Calculated properties

| formula | space group | functional | heat of formation [eV atom⁻¹] | observed |
|---|---|---|---|---|
| VAcO₄ | Pnma | r2SCAN meta-GGA | -3.28 | - |
| Nb₄Sr₂BaO₈Te | P2₁/m | DFT (PBEsol) | -2.60 | - |
| PON | Pca21 | r2SCAN meta-GGA | -1.05 | PON (alloy, I-42d): formation enthalpy = -371.7 kJ/mol (298 K, high-temperature solution calorimetry in sodium molybdate melt) |
| AlSb₇O₁₉ | C2 | r2SCAN meta-GGA | -1.60 | - |